Calculations on a neutral Ta-on-Nb antisite in TaNb2N3 (P-6m2) (24-atom cell) with PBEsol yield a density of states within about 0.4 eV of the Fermi level of 0.104 states/eV per atom.
Calculations on monoclinic copper germanium sulfide(010) surface (d_slab = 11.2 Å) with HSEsol yield an ionization energy of 5.84 eV.
With LDA, we obtain for MnP-type iridium monosilicide(100) surface (Pnma, orthorhombic) (d_slab = 11.1 Å) a work function of 5.03 eV. When IrSi (Pnma) is measured, the work function is 5.08 eV (photoemission in UHV).
With WC, we obtain for Zr substituting for Hf in Hf2Sn2S7Te (Cm) (1 in 4) (remark: doubtful: it includes the strain energy of another functional's geometry) a substitution energy of 0.00 eV.
Calculations on B2NP (R3m, rhombohedral) with PET-OMAD-S (machine-learned potential) yield an energy of formation of -0.38 eV/atom.
With LDA, we obtain for the (001) surface of stishovite (SiO2) (P42/mnm) (8.1 Å film) an electron affinity of 4.50 eV. Experiment gives SiO2 (amorphous) an electron affinity of 0.9 eV (298 K).
Calculations on half-Heusler titanium nickel tin(110) surface (d_slab = 6.2 Å) with PBE yield a work function of 4.21 eV.
With SevenNet-l3i5 (machine-learned potential), we obtain for a neutral N-on-P antisite (next to 1 Al and 3 In) in In2AlNP2 (P3m1) (24-atom cell, from the pure elements) a defect formation energy of 0.32 eV.
Calculations on MnRh (Pm-3m) with r2SCAN+rVV10 (remark: doubtful: it includes the strain energy of another functional's geometry) yield an energy of formation of -0.42 eV/atom.
With optB88-vdW, we obtain for CoNi(10-10) surface (R-3m, rhombohedral) (d_slab = 5.6 Å) a density of states within about 0.2 eV of the Fermi level of 1.464 states/eV per atom, a spin polarisation near the Fermi level of -79.33 % and a largest spin moment on one atom of 1.864 μB.
With mBJ, we obtain for neutral interstitial lithium (Li_i) in Na3SbO3 (I-43m, cubic) (28-atom supercell) a calculated widest gap near the Fermi level of 2.593 eV and a calculated gap between filled and empty levels of 0.697 eV.
With MACE-MPA-0+D3(BJ) (machine-learned potential), we obtain for Cd2Zn2SnGeO8 (Pmm2, orthorhombic) an energy of formation of -1.58 eV/atom.